First-principles data

When CrWS2Se2 in P3m1 (+1.12% [11-20]/[0001] shear strain) is calculated with rev-vdW-DF2, the strain energy is 0.133 meV/atom and the shear stress is 0.179 GPa.
We ran WC on Al2Ba in Fd-3m and found that its DOS near E_F (about ±0.2 eV) is 0.585 states/eV per atom.
When bismuth arsenide in R3m is calculated with PBEsol, the density is 8.696 g/cm3, the mean nearest-neighbor separation is 2.828 Å, the length of lattice vector a is 4.180 Å, the c lattice constant is 10.75 Å and the As-site bond length averaged over the 6 nearest neighbours is 3.016 Å.
We ran PBEsol on Sr2Cu3O4Br2 in I4/mmm and found that its length of lattice vector a is 5.449 Å, its c lattice constant is 13.36 Å, its density is 4.937 g/cm3, its mean nearest-neighbor separation is 2.273 Å, its minimum first-shell distance around Sr is 2.602 Å and its longest Sr–neighbour distance in the first coordination sphere is 2.602 Å. Experimentally, it has a = 5.489, c = 13.306 Å (diffraction).
We ran r²SCAN on Al2GaInN4 in Pmm2 and found that its cell volume per atom is 12 Å3/atom.
We ran GLLB-SC on cubic sodium hexafluoroarsenate in Fm-3m (in the NaPF6 lattice) (remark: doubtful) and found that its harmonic average of the effective mass of holes over crystal directions is 5.660 mₑ.
We ran PBEsol on TlCa2Li in Fm-3m and found that its length of lattice vector a is 7.611 Å, its density is 4.392 g/cm3 and its mean nearest-neighbor separation is 3.296 Å.
We ran PBEsol+U+D4 on ordered Mg0.5Zn0.5O in R-3m and found that its cell volume per atom is 9 Å3/atom.
When Ga2AlSb3 in I-4m2 is calculated with GW (G0W0@PBE), the theoretical band gap is 1.1 eV.
When Zn7HgSeTe7 in Pm (+1% [001] uniaxial strain) is calculated with PBE, the cell volume per atom is 30 Å3/atom.
We ran PBEsol on NbTiN2 in P-6m2 and found that its formation enthalpy is -1.6 eV/atom.
We ran BLYP on m-zirconia and found that its electron effective mass is 1.48 mₑ.
We ran PBE on HfZrN2 in Fdd2 and found that its formation enthalpy is -1.9 eV/atom.
When Al3As2Sb in P3m1 ((11-20) plane strained biaxially by -4.5%) is calculated with PBE+D3, the strain energy is 42.84 meV/atom and the average in-plane stress (σ_xx + σ_yy)/2 (tensile > 0) is -6.098 GPa.
When Ni3PdGeSi3 in Pm is calculated with PBE, the cell volume per atom is 13 Å3/atom.
We ran Stillinger-Weber (force field) on ordered ZnSe0.4Te0.6 in R3m (+2% (10-10) biaxial strain, out-of-plane dimension fixed) and found that its strain energy is 9.575 meV/atom and its average in-plane stress (σ_xx + σ_yy)/2 (tensile > 0) is 2.825 GPa.
When Bi2NiRu in P-3m1 ((0001) plane strained biaxially by +0.8%) is calculated with PBE, the length of lattice vector a is 4.193 Å, the c lattice constant is 5.460 Å, the density is 11.54 g/cm3, the mean nearest-neighbor separation is 2.751 Å, the minimum first-shell distance around Ru is 2.730 Å and the longest Ru–neighbour distance in the first coordination sphere is 2.787 Å.
We ran LDA on BaCaSn2O6 in P4/mmm (-2.4% biaxial strain in the (001) plane) and found that its cell volume per atom is 13 Å3/atom.
We ran PBE on Ti4AlSiC2 in Pm (at 15 GPa) and found that its cell volume per atom is 12 Å3/atom.
When ordered Si0.5Sn0.5 in P-3m1 is calculated with PBE, the lowest ω_opt(Γ) (< 0 if imaginary) is 51.37 cm^-1.
When Nb3Fe3Si5Ge in Immm is calculated with PBE, the length of lattice vector a is 5.104 Å, the b-axis lattice constant is 7.610 Å and the c lattice constant is 16.63 Å.
We ran MACE-MPA-0 (machine-learned potential) on CrInNa2O4 in C2/m (+1.5% (001) biaxial strain, out-of-plane dimension fixed) and found that its strain energy is 3.822 meV/atom and its average in-plane stress (σ_xx + σ_yy)/2 (tensile > 0) is 3.301 GPa.
When Al2TeSe in R3m is calculated with PET-OMat-S+D3(BJ) (machine-learned potential), the arithmetic mean of the Voigt and Reuss shear moduli is 13.40 GPa, the E_VRH is 34.58 GPa, the elastic tensor component C11 is 76.03 GPa, the elastic tensor component C12 is 25.10 GPa, the elastic tensor component C13 is 10.30 GPa and the elastic tensor component C33 is 31.79 GPa.
When PbGa2 in Fd-3m (in the Au2Pb lattice) is calculated with PBE+rVV10L, the DOS near E_F (about ±0.2 eV) is 0.434 states/eV per atom.
When FePd2Co in P4/mmm is calculated with PBE, the density is 10.01 g/cm3, the mean nearest-neighbor separation is 2.677 Å, the length of lattice vector a is 3.792 Å, the c lattice constant is 3.779 Å and the Pd-site bond length averaged over the 12 nearest neighbours is 2.678 Å.
We ran TPSS on V2Ti in Fd-3m (in the HfV2 lattice) and found that its DOS near E_F (about ±0.2 eV) is 2.329 states/eV per atom, its degree of spin polarisation around E_F is -47.18 % and its maximum site-projected spin moment is 0.493 μ_B.
We ran MACE-MPA-0+D3(BJ) (machine-learned potential) on SnTeO4 in Cmmm and found that its formation enthalpy is -1.5 eV/atom.
We ran PET-OMAD-S (machine-learned potential) on WTeO3Se3 in Cmm2 (1 GPa) and found that its cell volume per atom is 25 Å3/atom.
We ran rev-vdW-DF2 on HfSnO3 in R-3 ((0001) plane strained biaxially by -3%) and found that its cell volume per atom is 17 Å3/atom.
We ran PBEsol on ordered Ge0.5Si0.5O2 in Cmmm and found that its cell volume per atom is 9 Å3/atom.
We ran Stillinger-Weber (force field) on HgZn2STe2 in P3m1 and found that its arithmetic mean of the Voigt and Reuss shear moduli is 22.57 GPa, its E_VRH is 60.91 GPa, its elastic tensor component C11 is 103.6 GPa, its elastic tensor component C12 is 56.41 GPa, its elastic tensor component C13 is 47.65 GPa and its elastic tensor component C33 is 98.28 GPa.
When TaSbI in P-6m2 is calculated with r2SCAN+D3(BJ), the density is 9.036 g/cm3, the mean nearest-neighbor separation is 2.847 Å, the length of lattice vector a is 3.431 Å, the c lattice constant is 30.98 Å and the average Sb-site bond length (first coordination sphere) is 2.975 Å.